First-principles data

When Zr2SnP (P6_3/mmc, hexagonal) is calculated with HSE06, the computed Eg is 0.0 eV.

We ran HSE06 on VPt4Si5 (P3m1) (+0.8% biaxial strain in the (0001) plane) and found that its computed Eg is 0.0 eV.

When In4Ga2Te3Se3 (P3m1, trigonal) (biaxially strained by +2.4% in the (0001) plane, cell otherwise fixed) is calculated with rev-vdW-DF2, the computed Eg is 0.0 eV.

We ran HSE06 on CaAg2S4 (I41/a) and found that its computed Eg is 0.3 eV.

When hcp ruthenium (uniaxial strain ∥ [11-20]: +0.75%) is calculated with HSE06, the computed Eg is 0.0 eV. Experimentally, unstrained Ru (hexagonal, P63/mmc) has a band gap of 0 eV (a metal, no gap).

When mercury(II) phosphide (Hg3P2) (P4_2/nmc, tetragonal) is calculated with HSE06, the computed Eg is 0.0 eV.

When C5H13Cl3N2Mg (P2_1, monoclinic) is calculated with DD-r2SCANH, the computed Eg is 9.1 eV.

We ran HSE06+D3 on C20F14N4 (P-1, triclinic) (at 3 GPa) and found that its computed Eg is 2.5 eV.

We ran HSE06+D3 on CCl3F3Si (C2/m) (+2.4% uniaxial strain along [100], other dimensions held) and found that its computed Eg is 7.9 eV.

When Sc6RuSe2 (P-62m) (at 3 GPa) is calculated with r2SCAN+rVV10, the computed Eg is 0.0 eV.

We ran HSE06 on HgSnBi2 (P4_2/mmc, tetragonal) and found that its computed Eg is 0.0 eV.

When ZrAlGe (Cmcm, orthorhombic) is calculated with PBEsol, the computed Eg is 0.0 eV.

When LuAl2 (P6/mmm, hexagonal) is calculated with HSE06, the computed Eg is 0.0 eV. As measured, LuAl2 (C15 (Cu2Mg type), Fd-3m) has a band gap of 0 eV (a metal, no gap).

When CrNiCo4Al2 (R-3m, rhombohedral) is calculated with optB88-vdW, the computed Eg is 0.0 eV.

When MAX-phase V2GaC (+1% (0001) biaxial strain) is calculated with HSE12, the computed Eg is 0.0 eV.

We ran r2SCAN on Cd6S2SeTe3 (Cm, monoclinic) (+1% (001) biaxial strain) and found that its computed Eg is 0.8 eV.

We ran rVV10 on C4Cl3CoO4Sn (R3, rhombohedral) and found that its computed Eg is 2.4 eV.

We ran DSH on RbHg2GaTe4 (I222, orthorhombic) and found that its computed Eg is 2.1 eV.

We ran HSE06 on Mn4AlC2As (P-6m2, hexagonal) (nonmagnetic calculation) and found that its computed Eg is 0.0 eV.

We ran PBEsol on Gd2MoO2 (I4/mmm) (on the lattice of Gd2BiO2) and found that its computed Eg is 0.0 eV.

We ran HSE06 on Ti4PtAl5 (P4/mmm, tetragonal) and found that its computed Eg is 0.0 eV.

When HfPd2Se6 (C2/m, monoclinic) (-2% (010) biaxial strain) is calculated with r2SCAN, the computed Eg is 0.0 eV.

When Nb2SbO7F (Cmmm, orthorhombic) (biaxially strained by +3% in the (001) plane, cell otherwise fixed) is calculated with HSE06, the computed Eg is 2.6 eV.

When SnP2O6F2 (P-3, trigonal) is calculated with DD-r2SCANH, the computed Eg is 9.4 eV.

We ran HSE06 on CsMg3ZnPAs2 (Pmm2, orthorhombic) (-0.5% (010) biaxial strain) and found that its computed Eg is 1.7 eV.

We ran HSE06 on ordered Sb1.5P1.5AsAl (R3m, rhombohedral) and found that its computed Eg is 0.0 eV.

We ran HSEsol on ordered RuSi0.5Ge0.5 (P2_1, monoclinic) (in the Fe2SiGe lattice) and found that its computed Eg is 0.6 eV. In the lab, unstrained RuSi0.5Ge0.5 (alloy, P213) shows a band gap of 0.2 eV (electrical transport).

When Mg2Fe3In (R-3m, rhombohedral) is calculated with PBEsol+SOC, the computed Eg is 0.0 eV.

When RbAgSiCl6 (P312) (at 2 GPa) is calculated with DD-r2SCANH, the computed Eg is 6.0 eV.

We ran r2SCAN on La6CuAuAl6Si4 (P-62m) (+4.5% biaxial strain in the (0001) plane) and found that its computed Eg is 0.0 eV.

We ran DD-RSH-CAM on CuAl3As2S2 (P-4m2, tetragonal) and found that its computed Eg is 2.6 eV.

When Ca5Cd4Sn (P4/mmm, tetragonal) is calculated with PBEsol, the computed Eg is 0.0 eV.